- Al5Ga3N8 (#156): PBEsol theoretical E_g (direct) 2.962 eV
- CdK2GeSe4 (#82): HSE06 theoretical E_g (direct) 2.560 eV, hole effective mass (harmonic mean over directions) 0.766 m₀
- GaAlB2Sb4 (Amm2): Hartree-Fock+SOC theoretical E_g (direct) 5.123 eV
- In2CdGeAs4 (#121), lattice parameters set to CdIn2SiAs4 values: HSE06 theoretical E_g (direct) 0.569 eV
- ZnSr2BaSi2O8 (#164), -2.25% biaxial (11-20) strain at constant perpendicular cell length: HSE06 theoretical E_g (direct) 6.833 eV
- AlAgS2 (#156), biaxially strained by +0.75% in the (11-20) plane: r²SCAN theoretical E_g (direct) 2.343 eV [experiment: unstrained AlAgS2 (I-42d): band gap 3.13 eV (single crystal, room-temperature gap)]
- SnBr4 (#121): HSE06+D3 theoretical E_g (direct) 4.033 eV
- SiGe3 (#160): r2SCAN50 theoretical E_g (direct) 3.273 eV
- Ga2TeS4 (#12): rVV10 theoretical E_g (direct) 1.165 eV
- Sr4S3Se (#123), at a pressure of 0.5 GPa: PBEsol theoretical E_g (direct) 2.138 eV
- AlInP2 (#115): BLYP theoretical E_g (direct) 1.133 eV [experiment: In0.5Al0.5P (zincblende random alloy, F-43m): smallest direct gap 2.6 eV (film, low-temperature optical absorption)]
- AlB5N6 (P3m1), at 5 GPa: HSE06 theoretical E_g (direct) 6.386 eV